## zinc blende SnGe(1 1 0), 4.4 Å thick hydrogen-passivated film
DFT-PBE results
surface formation energy with respect to the bulk and H2 molecules: 0.367 J/m²

## L10 CoPt [P4/mmm]
DFT-PBEsol results
DOS near EF (about ±0.4 eV): 1.124 states/eV per atom
spin polarization ratio near the Fermi energy: -59.88 %
largest atomic spin magnetic moment: 1.948 μ_B
experiment: ordered moment = 1.7 μB (for Co, on a powder)

## indium monophosphide (InP)
PBE0 results
theoretical max. energy gap near EF: 2.021 eV
theoretical energy of the lowest unoccupied state relative to the highest occupied state: 2.021 eV
experiment: band gap = 1.34 eV (zincblende, 300 K, direct)

## CoRuAl2 [P4/mmm], (110) surface, 4.1 Å film
DFT-PBEsol results
surface energy σ: 2.58 J/m²

## Pt2CuIn [P4/mmm], Sn_In, 12.5% Sn-doped
DFT-PBE results
cell length a: 4.072 Å
unit cell dimension c: 3.832 Å
average bond length at the dopant site (12 nearest neighbors): 2.822 Å
lattice volume change on a per-atom basis: 0.106 %

## PdAs2 [Pa-3], (001) surface, 8.9 Å film
DFT (LDA) results
DOS near EF (about ±0.2 eV): 0.436 states/eV per atom

## IrAgTe4 [P21/c]
PET-MAD-S 1.6 (machine-learned potential) results
formation energy: -0.18 eV per atom

## Sc2InAlO6 [R3], v_In^{×}, 40-atom simulation cell
DFT-PBE results
average nearest-neighbor outward relaxation at the defect site: 0.164 Å
largest displacement magnitude among host-lattice atoms: 0.334 Å